## In₃PAsSb (Cm)
DFT (PBEsol) results
Voigt–Reuss–Hill shear modulus: 25.78 GPa
VRH Young's modulus: 66.65 GPa
ν_H: 0.293
empirically estimated Vickers hardness: 3.892 GPa
longitudinal sound velocity v_l (polycrystalline): 4.028 km s⁻¹
transverse elastic wave velocity in the polycrystal: 2.180 km s⁻¹

## chalcopyrite CdSiAs2 (I-42d)
DFT (PBEsol) results
incompressibility: 67 GPa

## TlNbOBr₄ (C2), at 4 GPa
r²SCAN+rVV10 results
lattice parameter a: 12.23 angstrom
length of lattice vector b: 3.891 angstrom
length of lattice vector c: 7.393 angstrom
calculated density: 6.286 g/cm3
average nearest-neighbor distance: 2.416 angstrom
shortest center-to-vertex distance in the Nb coordination polyhedron: 1.784 angstrom
experiment: TlNbOBr4 (C2): a = 13.049, b = 4.027, c = 7.706 Å (crystal structure determination, on the paper's own axes)

## VAg3 (Pm-3m), on the lattice of VPd3
r²SCAN+rVV10 results
average DOS within approximately ±0.2 eV of the Fermi level: 0.468 states/eV per atom
mean Fermi speed: 4.153 10⁵ m/s
electron spin polarization in an energy window around E_F: 8.23 %
max. atomic spin moment m_s: 2.791 Bohr magnetons

## ordered Mg₀.₂₅Cd₀.₅Zn₀.₂₅O (Imma)
r²SCAN+rVV10 results
direction-averaged hole mass m_h (harmonic mean): 0.770 m0

## Rb₂ZrClI₃Br₂ (Cm), +2% uniaxial strain along [001]
DFT (PBEsol) results
calculated energy gap: 1.84 eV

## Al₅PBi₂Sb₂ (R3m), -0.8% biaxial strain in the (0001) plane
HISS results
atomic volume: 27.7 Å^3/atom

## Ag₂ZnGeS₄ (I-42m)
r²SCAN50 results
calculated min. direct gap: 4.533 eV
experiment: band gap 2.5 eV (tetragonal)

## Ti₅Ge (Cmmm)
TPSS results
average DOS within approximately ±0.2 eV of the Fermi level: 1.109 states/eV per atom

## ordered AgBTe₀.₅SSe₀.₅ (C2), +3.6% biaxial strain in the (001) plane
DFT (PBEsol) results
lowest Γ-point phonon frequency excluding acoustic modes (imaginary reported as negative): 23.51 1/cm
mean electronic dielectric constant ε_∞: 9.603
mean long-wavelength refractive index: 3.099

## B7N5P2 (I-4m2), at 20 GPa
DFT (PBEsol) results
atomic volume: 6.9 Å^3/atom

## Cs₂SiCl₆ (Fm-3m)
r2SCAN meta-GGA results
remark: doubtful
direction-averaged hole mass m_h (harmonic mean): 2.276 m0

## AlB₂N₃ (Cmc2₁), +3% biaxial strain in the (001) plane
vdW-DF-C09 results
calculated min. direct gap: 4.154 eV

## La₂AgIn₃ (P3m1), at 1.5 GPa
MACE-MPA-0 (machine-learned potential) results
atomic volume: 26.7 Å^3/atom

## Ga2AlAsSb2 (P3m1)
HSE06 hybrid DFT results
lowest Γ-point phonon frequency excluding acoustic modes (imaginary reported as negative): 47.87 1/cm

## HfZrCoNi (Amm2)
r2SCAN meta-GGA results
atomic volume: 16.0 Å^3/atom

## Hf2RhCu3 (P4mm)
HSE06 hybrid DFT results
atomic volume: 15.5 Å^3/atom

## BeCdSe₂ (Pmc2₁)
PET-OMAD-S (machine-learned potential) results
Voigt–Reuss–Hill shear modulus: 26.75 GPa
VRH Young's modulus: 70.00 GPa
ν_H: 0.308
longitudinal sound velocity v_l (polycrystalline): 4.270 km s⁻¹
transverse elastic wave velocity in the polycrystal: 2.247 km s⁻¹
Debye temperature from elastic constants: 267.4 K

## Co3N (P6322)
HISS results
remark: doubtful: the cell isn't fully relaxed
magnetic moment per atom: 1.57 Bohr magnetons per atom

## NaGaSi (P6₃/mmc)
PET-MAD-S 1.6 (machine-learned potential) results
remark: without LO-TO splitting
highest optical phonon frequency at Γ: 393 1/cm

## SrCaAgSb (F-43m)
B3PW91 results
remark: doubtful
calculated min. direct gap: 0.587 eV

## BaZn₂SiGe (Imm2)
r2SCAN meta-GGA results
electrical resistivity at 300 K: 40.9 uOhm cm

## MnAl₂Te₄ (I-42m), +1.12% shear strain between [001] and [110]
evGW0@r²SCAN results
calculated energy gap: 2.57 eV

## CsRbCaCl4 (I4mm), +2.4% biaxial strain in the (001) plane
TASK results
calculated energy gap: 7.36 eV

## ordered Ge₀.₈₇₅Si₀.₁₂₅ (Cm), +4.5% shear strain between [100] and [010]
DFT (PBEsol) results
strain energy: 5.902 meV atom⁻¹
shear stress σ_s: 1.821 GPa

## Ta2MoWS8 (P1)
optB88-vdW results
remark: doubtful: it includes the strain energy of another functional's geometry
formation energy per atom: -1.15 eV atom⁻¹

## Y₄Bi₃Sb (Cmmm)
PET-OMat-S (machine-learned potential) results
Voigt–Reuss–Hill shear modulus: 27.20 GPa
VRH Young's modulus: 69.40 GPa
ν_H: 0.276
longitudinal sound velocity v_l (polycrystalline): 3.466 km s⁻¹
transverse elastic wave velocity in the polycrystal: 1.929 km s⁻¹
Debye temperature from elastic constants: 202.8 K

## Sc₄BiAs₂Te (Cmmm)
HSE06 hybrid DFT results
incompressibility: 79 GPa

## Ba₂CaSeO₆ (Fm-3m)
DFT (PBEsol) results
lowest Γ-point phonon frequency excluding acoustic modes (imaginary reported as negative): 114.1 1/cm
average κ_L at 300 K: 5.598 W/m-K
average lattice thermal conductivity of the isotopically pure crystal at 300 K: 5.668 W/m-K

## CaAu₂Ge₂ (I4/mmm)
PET-OMat-S (machine-learned potential) results
remark: without LO-TO splitting
highest optical phonon frequency at Γ: 249 1/cm

## ordered FrCs₁.₅Rb₀.₅H₃ (Cm)
r2SCAN meta-GGA results
remark: without LO-TO splitting
highest optical phonon frequency at Γ: 715 1/cm

## Ba2SrNiO4 (C2/c)
SOGGA results
calculated energy gap: 0.52 eV